| Formula | Space group | System | Functional | Calculated band gap [eV] | measured |
|---|---|---|---|---|---|
| trirutile-type lithium hexafluorogermanate | - | - | GW (G0W0@r2SCAN) | 11.4 | - |
| RbICl | P-1 | (100) surface, 9.1 Å film | HSE06 | 3.0 | - |
| boron monoselenide | No. 164 | nanosheet, 1-layer-thick film | LDA | 2.9 | - |
| CrIrNi | P21/m | (010) surface, 10.4 Å film | vdW-DF-cx | 0.0 | - |
| YNi2Cu4 | - | (101) film, about 8 Å thick (on the ordered crystal's own axes), with Pd for the outermost Cu | rev-vdW-DF2 | 0.0 | - |
| Be6NiO8 | No. 225 | - | HSE06 | 3.6 | - |
| V7Mo2(100) surface | No. 12 | 17.9 Å thick film | HSE06 | 0.0 | - |
| Pb4SnS5(110) surface | No. 12 | 7.8 Å thick film | HSE06 | 1.8 | bulk Pb0.8Sn0.2S (alloy, Pnma): band gap = 1.22 eV (295 K, diffuse reflectance) |
| MnIr2Ga4 | C2/m | - | HSE06 | 0.0 | - |
| HgGa2Po4(101) surface | No. 121 | 16.5 Å thick film | r²SCAN | 0.6 | - |
| NiAu2 | - | thin film exposing the (001) face, thickness ~13 Å, Pd replacing the outermost Au atoms | PBEsol | 0.0 | - |
| V2MnPd8(001) surface | No. 12 | 11.7 Å thick film | HSE06 | 0.0 | - |
| Ta8Nb5(100) surface | No. 2 | 15.7 Å thick film | HSE03 | 0.0 | - |
| Ca2La2InSnGe4 | P2/m | - | r²SCAN | 0.0 | - |
| TlPtAsO6(11-20) surface | No. 149 | 10.2 Å thick film | HSE06 | 1.6 | - |
| MgFe2(10-10) surface | No. 194 | 8.3 Å thick film | HSE12 | 0.0 | - |